DFT results

Within rVV10, fluorapatite (pentacalcium fluoride triphosphate) is found to have an a-axis length of 9.431 Å and a c-axis length of 6.895 Å. As measured, it has a = 9.367, c = 6.882 Å (fluorapatite, powder).
Heusler Ni2NbAl was studied in MS2, where its a-axis length equals 5.937 Å. In experiments on it, a = 5.976 Å (experimental value quoted from da Rocha et al.).